{"formula": "D023-ZrGa3", "sg": "I4/mmm", "xc": "r²SCAN, quasi-harmonic to first order", "average linear CTE at 300 K (r2SCAN) [×10⁻⁶ K⁻¹]": 13.6, "average linear thermal expansion coefficient from 300 to 1000 K calculated with r2SCAN [×10⁻⁶ K⁻¹]": 14.2, "average Grüneisen parameter at 300 K (r2SCAN)": 1.85, "r2SCAN thermal pressure coefficient at 300 K [MPa/K]": 4.30}
{"formula": "Ba2LaNbO6", "sg": "C2/m, monoclinic", "xc": "r2SCAN", "ΔHf [eV/atom]": -3.3}
{"formula": "TaVO4", "sg": "I4_1md, tetragonal", "xc": "r²SCAN+U with independent particles and r²SCAN+U's gap, where absorption reaches 1 per μm", "remark": "by direct transitions alone, 0.11 eV above the indirect gap", "optical absorption edge taken at α = 1 μm⁻¹ [eV]": 1.37}
{"formula": "CuBS2", "sg": "I-42d, tetragonal", "xc": "a learned potential, Reuss's bound at 300 K, on a structure that the potential relaxed and DFT didn't", "KR (300 K, MLIP) [GPa]": 117.3}
{"formula": "MoZn7", "sg": "Fm-3m, cubic", "case": "(311) surface", "xc": "r2SCAN", "surface energy σ [J m-2]": 1.4}
{"formula": "Ag2CdGeTe4", "sg": "I-4, tetragonal", "xc": "HSE06", "lattice thermal conductivity along the a axis at 300 K from the Boltzmann transport equation with HSE06 [W m⁻¹ K⁻¹]": 1.24, "b-axis lattice thermal conductivity at 300 K (HSE06, phonon BTE) [W m⁻¹ K⁻¹]": 1.24, "c-axis κl at T = 300 K obtained by solving the BTE at the HSE06 level [W m⁻¹ K⁻¹]": 1.30, "MFP below which phonons contribute 50% of κ_lat at 300 K (HSE06, BTE) [nm]": 80.1, "isotropic average of κl at 300 K in the absence of isotopic disorder (HSE06 Boltzmann transport calculation) [W m⁻¹ K⁻¹]": 1.27, "relative contribution of four-phonon processes to the scattering of heat-carrying modes at 300 K, from the Boltzmann transport equation with HSE06 [%]": 24.0}
{"formula": "GdSF", "sg": "P4/nmm, tetragonal", "case": "wavelength: 248", "xc": "HSE06 with independent particles", "absorption coefficient α at λ = 248 nm from the HSE06 band structure [per μm]": 15.99, "HSE06 high-frequency dielectric constant in the independent-particle approximation": 5.15}
{"formula": "AuGaSn", "sg": "P-6m2", "xc": "r²SCAN, with independent particles", "thin-film extinction coefficient (k) at λ = 193 nm": 1.79, "refractive index n of the film at 193 nm": 0.76}
{"formula": "Ti3ZnN", "sg": "Cmcm, orthorhombic", "xc": "r²SCAN+rVV10", "shear modulus G [GPa]": 109, "Young's modulus (Y) [GPa]": 268}
{"formula": "chalcopyrite BeSnAs2", "sg": "I-42d", "case": "temperature: 900, bands: hse06, carriers: holes, doping: 19", "xc": "r²SCAN's bands fitted to HSE06's (without spin-orbit coupling)", "HSE06 band gap of the band structure used [eV]": 1.33}
{"formula": "Ca4PBr5", "sg": "C2/m", "xc": "r2SCAN", "net magnetization [Bohr magnetons per atom]": 0.0}
{"formula": "Mg3Ni2O6", "sg": "C2/m, monoclinic", "xc": "r2SCAN", "shear modulus G [GPa]": 96, "Young's modulus (Y) [GPa]": 240}
{"formula": "Cd3Br2", "sg": "Fddd, orthorhombic", "xc": "HSE06+D3", "HSE06 maximum zone-center phonon frequency without the non-analytical term correction [cm-1]": 220}
{"formula": "CrF3", "sg": "R-3c", "xc": "r²SCAN+U", "mean atomic volume [Å³ per atom]": 12}
{"formula": "Lu2Se3", "sg": "Fddd", "xc": "r2SCAN", "incompressibility [GPa]": 48}
{"formula": "Li5Bi2Fe3O10", "sg": "P1, triclinic", "xc": "r²SCAN+U", "incompressibility [GPa]": 73}
{"formula": "MgHgTe2", "sg": "R3m, rhombohedral", "case": "temperature: 300", "xc": "HSE06", "c-axis κl at T = 300 K obtained by solving the BTE at the HSE06 level [W m⁻¹ K⁻¹]": 1.99}
{"formula": "K2HgSnSe4", "sg": "I-42m, tetragonal", "xc": "perturbation theory (r²SCAN)", "high-frequency dielectric constant used as input to AMSET": 5.7}
{"formula": "K2Pt3SnSe6", "sg": "P-3m1, trigonal", "xc": "r2SCAN", "κL along the highest-κ direction at 300 K (r2SCAN, BTE) [W m⁻¹ K⁻¹]": 2.34}
{"formula": "NiC2O4", "sg": "P21/c", "case": "(001) surface", "xc": "r²SCAN+U", "surface energy σ [J m-2]": 0.4}
{"formula": "Sc6Ni2Pd", "sg": "Immm", "xc": "r2SCAN", "ΔHf [eV/atom]": -0.4}
{"formula": "LaOS", "sg": "Cmce, orthorhombic", "measured": "band gap 2.56 eV (powder, diffuse reflectance)", "xc": "HSE06", "calculated energy gap [eV]": 2.5}
{"formula": "SrV3O7", "sg": "Pmmn, orthorhombic", "xc": "r²SCAN+U", "calculated Eg (direct) [eV]": 2.21, "calculated Eg (with SOC) [eV]": 2.18}
{"formula": "CaAuO2", "sg": "C2/m", "xc": "r2SCAN", "ΔHf [eV/atom]": -1.7}
{"formula": "Na3Mn2SbO6", "sg": "C2/m", "case": "start: HSE06", "xc": "DFT (HSE06)", "HSE06 generalized Kohn–Sham gap underlying the G₀W₀ calculation [eV]": 2.73}
{"formula": "YCoAl2", "sg": "Cmcm, orthorhombic", "xc": "r2SCAN", "spectral bandwidth of optical hyperbolicity [eV]": 0.00, "C*": 2, "lightness L*": 77, "a*": 1, "CIE b*": -2, "smallest principal plasma frequency ħω_p [eV]": 2.95}
{"formula": "Sc2MgO", "sg": "R-3m", "xc": "phonons alone in r²SCAN, at 300 K", "electron mean free path at 300 K [nm]": 4.6}
{"formula": "L12 TiRh3", "measured": "density 10.51 g/cm³", "xc": "r2SCAN", "ρ_calc [g/cm³]": 10.62, "signed distance to the hull of all other phases (positive above) [meV atom⁻¹]": -58, "atomization energy per atom [eV/atom]": 5.92, "N(EF) [per eV per atom]": 0.83}
{"formula": "Er4Sb3", "sg": "I-43d", "xc": "r²SCAN+rVV10", "mean atomic volume [Å³ per atom]": 26}
{"formula": "PuIn5", "sg": "Cmmm, orthorhombic", "xc": "r2SCAN", "ratio of the second-largest to the largest principal plasma energy": 0.98, "fraction of incident solar radiation absorbed by a flat surface [%]": 26, "daylight transmittance at a film thickness of 200 nm [%]": 0.00, "localised surface plasmon Q factor (−ε1/ε2) for 555 nm light": 0.75, "optical reflectivity at a wavelength of 555 nm [%]": 74, "reflectivity difference ΔR between polarisations at λ = 555 nm [points]": 1}
{"formula": "In4GeSb2Te", "sg": "I-42m, tetragonal", "xc": "r2SCAN", "ΔHf [eV/atom]": -0.2}
{"formula": "CsCuS3", "sg": "C2/c", "xc": "r²SCAN+rVV10", "shear modulus G [GPa]": 11, "Young's modulus (Y) [GPa]": 28}